First-principles data

hybrid DFT (HSE06) gives ZnPd3Sc4 (P4/mmm, No. 123) a theoretical band gap of 0.00 eV.

DFT (r2SCAN) gives MgCa4SrSe6 (C2/m, No. 12) an onset energy of strong light absorption (abs. coeff. 10/μm) of 3.621 eV, a reflectance at 589 nm of 17.76 %, an optical constant n at 589 nm of 2.457, an extinction coefficient k at 589 nm of 0.000, an optical constant n at 193 nm of 2.247 and an extinction coefficient k at 193 nm of 1.777.

PET-MAD-S 1.6 (machine-learned potential) gives Ag4Pt4ScY3 (Cm, No. 8) (+3.6% uniaxial strain along [100], other dimensions held) a strain-induced change in total energy of 11.16 meV atom⁻¹ and a σ (uniaxial, tension positive) of 4.854 GPa.

optB88-vdW+U gives Zn2Pt2La (P4/mmm, No. 123) an average DOS within approximately ±0.2 eV of the Fermi level of 0.496 states/eV per atom.

hybrid DFT (HSE06) predicts that PdNb3Ta2 (Cmmm, No. 65) has a heat of formation of -0.10 eV/atom.

HSE06+D3 predicts that C2Cl4N3P (Cmcm, No. 63) (+1.5% biaxial strain in the (010) plane) has a theoretical direct band gap of 4.979 eV, a strain-induced change in total energy of 0.121 meV atom⁻¹ and an average in-plane stress (tensile positive) of 0.168 GPa.

DFT-PBEsol predicts that HfZr2GeO8 (I4/mmm) has a theoretical band gap of 0.00 eV.

optB88-vdW predicts that C8H28F6N2O4V2 (P-1, No. 2) (at 2 GPa) (remark: doubtful: it relaxed to a cell whose proportions differ from the given one's by over 8%) has a theoretical band gap of 1.39 eV.

As measured, C8O4Se2 (Pnnm) at ambient pressure has a volume of 15.39 Å³/atom (diffraction). r²SCAN+D3(BJ) predicts that C8O4Se2 (Pnnm) (at 1 GPa) has an atomic volume of 13.9 Å^3/atom.

rVV10 predicts that C2H6N4Se2 (P21/c) (+1.5% biaxial strain in the (001) plane, other dimensions held) has a conduction-band effective mass of 3.05 m_e.

DFT-PBEsol predicts that CrNbZrC (P-6m2, No. 187) has an atomic volume of 14.2 Å^3/atom.

hybrid DFT (HSE06) predicts that U2Rh2In (P4/mbm) has an average DOS within approximately ±0.2 eV of the Fermi level of 0.617 states/eV per atom, a DOS spin polarization near E_F of 21.81 % and a maximum local spin moment of 1.915 μB.

DFT (r2SCAN) gives Na3SbTe4 (Cmmm, No. 65) an atomic volume of 30.7 Å^3/atom.

DFT-PBEsol gives MoV2Ge (Ama2, No. 40) (on the lattice of V2MoSi) a reflectance at 589 nm of 61.65 %, an optical constant n at 589 nm of 4.354, an extinction coefficient k at 589 nm of 4.092, an optical constant n at 193 nm of 1.668 and an extinction coefficient k at 193 nm of 2.509.

DFT-PBEsol predicts that CoPt2Mn (I4/mmm, No. 139) (remark: not the ground state; without LO-TO splitting) has a highest-frequency Γ mode without LO–TO splitting of 252 1/cm.

hybrid DFT (HSE06) predicts that Nb3WC2N2 (P3m1, No. 156) has a theoretical band gap of 0.00 eV.